Computed values

Task: estimate the GGA-PBEsol result for orthorhombic Cs2PtI2Br2 (#25).
Answer: shear modulus (Hill average) 5.39 GPa, Young's modulus (Hill average) 13.47 GPa, Poisson's ratio (Hill average) 0.249, longitudinal speed of sound in a polycrystal 1.858 km/s and transverse speed of sound in a polycrystal 1.074 km/s

Q: What does PET-OMat-S (machine-learned potential) give for LaRhNiZn (R3m)?
A: The shear modulus (Hill average) is 28.45 GPa, the Young's modulus (Hill average) is 74.19 GPa, the elastic constant C11 is 118.0 GPa, the elastic constant C12 is 32.79 GPa, the elastic constant C13 is 38.65 GPa and the elastic constant C33 is 111.8 GPa.

Task: estimate the GFN1-xTB (tight binding) result for rhombohedral HgPb3Se3Te (#160).
Answer: shear modulus (Hill average) 15.62 GPa, Young's modulus (Hill average) 40.46 GPa, elastic constant C11 92.51 GPa, elastic constant C12 64.72 GPa, elastic constant C13 16.38 GPa and elastic constant C33 21.63 GPa

Task: estimate the PET-OMAD-S (machine-learned potential) result for t-HfO2.
Answer: shear modulus (Hill average) 72.87 GPa, Young's modulus (Hill average) 192.8 GPa, elastic constant C11 371.7 GPa, elastic constant C12 216.3 GPa, elastic constant C13 57.10 GPa and elastic constant C33 292.6 GPa
Experimentally, HfO2 (P21/c) has a shear modulus of 109.2 GPa (powder, sonic resonance at room temperature). Experimentally, HfO2 (phase not stated) has a Young's modulus of 220 GPa.

Q: What does GGA-PBEsol give for monoclinic Sc2Te3 (#11)?
A: The shear modulus (Hill average) is 21.09 GPa, the Young's modulus (Hill average) is 52.64 GPa, the Poisson's ratio (Hill average) is 0.248, the longitudinal speed of sound in a polycrystal is 3.396 km/s, the transverse speed of sound in a polycrystal is 1.965 km/s and the elastic Debye temperature is 212.0 K.

Q: What does MACE-MPA-0 (machine-learned potential) give for orthorhombic ReNiB2 (#38) (remark: doubtful: it relaxed to a cell whose proportions differ from the given one's by over 8%)?
A: The shear modulus (Hill average) is 84.26 GPa, the Young's modulus (Hill average) is 228.2 GPa, the Poisson's ratio (Hill average) is 0.354, the longitudinal speed of sound in a polycrystal is 5.495 km/s, the transverse speed of sound in a polycrystal is 2.613 km/s and the elastic Debye temperature is 421.2 K.

Q: What does PET-OMAD-S (machine-learned potential) give for rhombohedral NaSrTeI (#160)?
A: The shear modulus (Hill average) is 9.51 GPa, the Young's modulus (Hill average) is 24.00 GPa, the elastic constant C11 is 35.07 GPa, the elastic constant C12 is 11.13 GPa, the elastic constant C13 is 10.49 GPa and the elastic constant C33 is 21.10 GPa.

Q: What does DFT-LDA give for Cu2TlGaSe4 (I-4)?
A: The shear modulus (Hill average) is 25.57 GPa, the Young's modulus (Hill average) is 68.45 GPa, the highest zone-centre vibration of the computed cell is 240.1 cm⁻¹, the Poisson's ratio (Hill average) is 0.339, the longitudinal speed of sound in a polycrystal is 3.984 km/s and the transverse speed of sound in a polycrystal is 1.968 km/s.

Q: What does GFN1-xTB (tight binding) give for monoclinic ZrWS4 (#8) (remark: doubtful: it relaxed to a cell whose proportions differ from the given one's by over 8%)?
A: The shear modulus (Hill average) is 22.20 GPa, the Young's modulus (Hill average) is 58.52 GPa and the Poisson's ratio (Hill average) is 0.318.

Task: estimate the PET-OMAD-S (machine-learned potential) result for monoclinic Ba2In3Sn (#8) (remark: doubtful: it relaxed to a cell whose proportions differ from the given one's by over 8%).
Answer: shear modulus (Hill average) 20.40 GPa, Young's modulus (Hill average) 51.00 GPa, Poisson's ratio (Hill average) 0.250, longitudinal speed of sound in a polycrystal 3.073 km/s, transverse speed of sound in a polycrystal 1.775 km/s and elastic Debye temperature 185.7 K

Q: What does SevenNet-l3i5 (machine-learned potential) give for tetragonal Hf2CuSn (#123)?
A: The shear modulus (Hill average) is 36.56 GPa, the Young's modulus (Hill average) is 98.86 GPa, the elastic constant C11 is 146.6 GPa, the elastic constant C12 is 80.89 GPa, the elastic constant C13 is 101.4 GPa and the elastic constant C33 is 145.4 GPa.

Q: What does GGA-PBEsol give for Ga4PAs2Bi (Amm2)?
A: The shear modulus (Hill average) is 34.27 GPa, the Young's modulus (Hill average) is 86.66 GPa, the Poisson's ratio (Hill average) is 0.264, the longitudinal speed of sound in a polycrystal is 4.310 km/s, the transverse speed of sound in a polycrystal is 2.439 km/s and the elastic Debye temperature is 279.6 K.

Q: What does PET-MAD-S 1.6 (machine-learned potential) give for orthorhombic Nb3TiCN2 (#44)?
A: The shear modulus (Hill average) is 117.5 GPa, the Young's modulus (Hill average) is 302.2 GPa, the Poisson's ratio (Hill average) is 0.286, the longitudinal speed of sound in a polycrystal is 7.332 km/s, the transverse speed of sound in a polycrystal is 4.016 km/s and the elastic Debye temperature is 583.4 K.

Q: What does SevenNet-0 (machine-learned potential) give for LaLuCu2O2Se2 (P4mm)?
A: The shear modulus (Hill average) is 21.29 GPa, the Young's modulus (Hill average) is 58.77 GPa, the elastic constant C11 is 148.4 GPa, the elastic constant C12 is 54.93 GPa, the elastic constant C13 is 57.31 GPa and the elastic constant C33 is 107.5 GPa.

Q: What does MACE-MPA-0 (machine-learned potential) give for cubic Sr4Au4BiSb3 (#215)?
A: The shear modulus (Hill average) is 10.43 GPa, the Young's modulus (Hill average) is 29.15 GPa, the highest zone-centre vibration of the computed cell is 134.4 cm⁻¹, the energy of mixing from SrAuBi and SrAuSb in the F-43m structure is 0.453 meV/atom, the Poisson's ratio (Hill average) is 0.397 and the longitudinal speed of sound in a polycrystal is 2.772 km/s.

Q: What does PBE0 give for Na2Ag2Br3I (P4/mmm)?
A: The shear modulus (Hill average) is 10.71 GPa, the Young's modulus (Hill average) is 28.39 GPa, the highest zone-centre vibration of the computed cell is 187.5 cm⁻¹, the Poisson's ratio (Hill average) is 0.325, the longitudinal speed of sound in a polycrystal is 2.931 km/s and the transverse speed of sound in a polycrystal is 1.493 km/s.

Task: estimate the PET-OMat-S (machine-learned potential) result for Ga5P2AsBi2 (C2).
Answer: shear modulus (Hill average) 33.13 GPa, Young's modulus (Hill average) 81.82 GPa, Poisson's ratio (Hill average) 0.235, longitudinal speed of sound in a polycrystal 4.064 km/s, transverse speed of sound in a polycrystal 2.393 km/s and elastic Debye temperature 266.7 K

Task: estimate the PET-MAD-S 1.6 (machine-learned potential) result for tetragonal Al8NP7 (#115).
Answer: shear modulus (Hill average) 55.64 GPa, Young's modulus (Hill average) 138.6 GPa, elastic constant C11 176.5 GPa, elastic constant C12 30.42 GPa, elastic constant C13 66.36 GPa and elastic constant C33 138.2 GPa

Q: What does PET-OMAD-S (machine-learned potential) give for tetragonal Sc6InN7 (#139)?
A: The shear modulus (Hill average) is 142.9 GPa, the Young's modulus (Hill average) is 344.6 GPa, the elastic constant C11 is 404.1 GPa, the elastic constant C12 is 82.53 GPa, the elastic constant C13 is 105.9 GPa and the elastic constant C33 is 361.2 GPa.

Task: estimate the SevenNet-0+D3(BJ) (machine-learned potential) result for trigonal SnPtS4 (#164).
Answer: shear modulus (Hill average) 22.03 GPa, Young's modulus (Hill average) 58.14 GPa, elastic constant C11 115.2 GPa, elastic constant C12 49.57 GPa, elastic constant C13 29.15 GPa and elastic constant C33 64.83 GPa

Task: estimate the GGA-PBEsol result for rhombohedral B5P2As2Sb (#160).
Answer: shear modulus (Hill average) 125.0 GPa, Young's modulus (Hill average) 289.2 GPa, elastic constant C11 317.4 GPa, elastic constant C12 56.50 GPa and elastic constant C13 42.31 GPa

Task: estimate the GGA-PBEsol result for cubic Ba2ZrPtO6 (#225).
Answer: shear modulus (Hill average) 94.26 GPa, Young's modulus (Hill average) 240.0 GPa, elastic constant C11 348.2 GPa, elastic constant C12 90.10 GPa and elastic constant C44 76.23 GPa

Q: What does rVV10 give for monoclinic ordered SnS1.75Te0.25 (#6)?
A: The shear modulus (Hill average) is 16.28 GPa, the Young's modulus (Hill average) is 42.02 GPa and the Poisson's ratio (Hill average) is 0.290.

Task: estimate the PET-MAD-S 1.6 (machine-learned potential) result for monoclinic ordered Cs0.5Rb0.5AgBr0.5Cl1.5 (#8).
Answer: shear modulus (Hill average) 5.96 GPa, Young's modulus (Hill average) 16.11 GPa, Poisson's ratio (Hill average) 0.352, longitudinal speed of sound in a polycrystal 2.555 km/s, transverse speed of sound in a polycrystal 1.220 km/s and elastic Debye temperature 128.4 K